r2SCAN+rVV10 gives monoclinic PdGa₂Te₄ in C2/m, #12 (ISPIN = 1) a volume of 29 Å³/atom. r2SCAN predicts that MoNi4P in P21/m has a volume of 11 Å³/atom. r2SCAN+U gives CoWO3(BO3) in P-1 a volume of 11 Å³/atom. r2SCAN predicts that Ta2N in P-31m (no spin) has a volume of 13 Å³/atom. r2SCAN gives tetragonal Nb₂O₃ in P4/m, #83 a volume of 12 Å³/atom. r2SCAN+rVV10 predicts that InNbF8 in P-1 has a volume of 16 Å³/atom. r2SCAN+rVV10 gives HfTe3 in P21/m (no spin) a volume of 29 Å³/atom. HSE06 predicts that CoF2 in P-31m has a volume of 12 Å³/atom. When CoF2 (P42/mnm) is measured, the volume is 11.69 Å³/atom (diffraction).